First-principles data

Ni-Sn compound Ni3Sn4 (C2/m, monoclinic) / r2SCAN meta-GGA / cell length a: 12.161 angstrom / b-axis lattice constant: 4.064 angstrom / c-axis length: 5.209 angstrom / β: 105.20 deg; vs expt.: a = 12.214, b = 4.06, c = 5.219 Å (diffraction, on the paper's own axes)
sodium antimonide NaSb (P2_1/c, monoclinic) / optB88-vdW / cell length a: 6.768 angstrom / b-axis lattice constant: 6.341 angstrom / c-axis length: 12.459 angstrom / β: 117.06 deg; vs expt.: a = 6.8, b = 6.34, c = 12.48 Å (experimental cell quoted from Crystal Structures 1, on the paper's own axes)
rubidium silver vanadium sulfide Rb2AgVS4 (Fddd, orthorhombic) / r2SCAN meta-GGA / cell length a: 5.818 angstrom / b-axis lattice constant: 13.500 angstrom / c-axis length: 23.324 angstrom; vs expt.: a = 5.82, b = 13.359, c = 23.184 Å (diffraction, on the paper's own axes)
Li2Pd3B (P4332) / PBE0 / cell length a: 6.774 angstrom; vs expt.: a = 6.753 Å (filled β-Mn type)
K2SO4 (Pnma, orthorhombic) / AM05 / cell length a: 7.545 angstrom / b-axis lattice constant: 5.832 angstrom / c-axis length: 10.199 angstrom; vs expt.: a = 7.423, b = 5.722, c = 10 Å (50 K, diffraction, on the paper's own axes)
demicheleite-(Cl) (BiSCl) / vdW-DF2 / cell length a: 8.069 angstrom / b-axis lattice constant: 4.146 angstrom / c-axis length: 10.480 angstrom; vs expt.: a = 7.7, b = 4, c = 9.87 Å (diffraction, on the paper's own axes)
lutetium silicide Lu5Si3 (P6_3/mcm, hexagonal) / PBE+D3 / cell length a: 8.131 angstrom / c-axis length: 6.050 angstrom; vs expt.: a = 8.21 Å
Mg-Cu compound Mg2Cu (Fddd, orthorhombic) / DFT (PBE) / cell length a: 5.278 angstrom / b-axis lattice constant: 9.045 angstrom / c-axis length: 18.324 angstrom; vs expt.: a = 5.29, c = 18.33 Å (on the paper's own axes)
indium iodide InI (Cmcm, orthorhombic) / AM05 / cell length a: 4.789 angstrom / b-axis lattice constant: 12.615 angstrom / c-axis length: 4.773 angstrom; vs expt.: a = 4.75, b = 12.76, c = 4.91 Å (diffraction, on the paper's own axes)
Gd4GaSbS9 (Aea2, orthorhombic) / LAK / cell length a: 13.758 angstrom / b-axis lattice constant: 14.219 angstrom / c-axis length: 14.431 angstrom; vs expt.: a = 13.573, b = 13.896, c = 14.098 Å (293 K, diffraction, on the paper's own axes)
TeCl4 (C2/c, monoclinic) / r²SCAN+D3 / cell length a: 16.868 angstrom / b-axis lattice constant: 10.472 angstrom / c-axis length: 15.071 angstrom / β: 116.79 deg
lithium zirconium fluoride Li2ZrF6 (P-31m, trigonal) / BLYP / cell length a: 5.085 angstrom / c-axis length: 4.730 angstrom; vs expt.: a = 4.98, c = 4.66 Å